- In2S3 (C2/m), on the lattice of Sn2S3: LDA softest optical mode frequency at q = 0 (negative if unstable) -93.55 cm⁻¹
- TiMoSSe3 (P3m1), -0.8% biaxial strain in the (0001) plane: r²SCAN+D3(BJ) (remark: without LO-TO splitting) highest optical phonon frequency at Γ 398 cm⁻¹
- AgLu₂Pd (P4/mmm, no. 123): OFR2 V/N 20.5 Å³/atom
- Li₃Lu₂ScSe₆ (P3̄1m, no. 162): HSE06 computed energy gap 2.25 eV
- Cd₂GeO₄ (C2/m, no. 12), constrained to the Cd₂SnO₄ lattice: PBEsol softest optical mode frequency at q = 0 (negative if unstable) -70.45 cm⁻¹
- MgHg5SSe5 (Cm): WC (remark: doubtful: it includes the strain energy of another functional's geometry) formation energy from the elements -0.33 eV/atom
- RbNa2H3 (Immm): LDA (remark: doubtful) hole effective mass (harmonic mean over directions) 1.478 m0
- InN₄Sc₂Y (C2/m, no. 12): PET-OMat-S (machine-learned potential) (remark: without LO-TO splitting) highest optical phonon frequency at Γ 574 cm⁻¹
- CoPd₃Si₈ (Cmmm, no. 65): HSE06 computed energy gap 0.00 eV
- α-Ti (P6₃/mmc, no. 194): LDA+SOC DOS near EF (about ±0.2 eV) 1.220 states/eV per atom, average vF 2.423 10⁵ m/s
- Sr2Hf3O8 (C2/m), at 1.5 GPa: HISS+SOC computed minimum direct energy gap 7.006 eV
- InO₂SY (P4mm, no. 99): PBEsol formation energy from the elements -2.24 eV/atom
- LaNiP (I4₁md, no. 109): HSE06 softest optical mode frequency at q = 0 (negative if unstable) 90.61 cm⁻¹
- alpha-N₄Si₃: r2SCAN (remark: without LO-TO splitting) highest optical phonon frequency at Γ 1037 cm⁻¹; vs lab value: highest zone-centre phonon 1034 cm⁻¹ (powder, Raman spectroscopy at room temperature)
- Ga2AlBSb4 (I-42m): PBEsol CBM effective mass 0.24 m0
- LiAg2NbSe3S (Cm): HSE06 highest zone-center phonon frequency of the computed cell 429.5 cm⁻¹, E_mix (ref. LiAg₂NbSe₄ and LiAg₂NbS₄, both P4̄2m) -1.591 meV/atom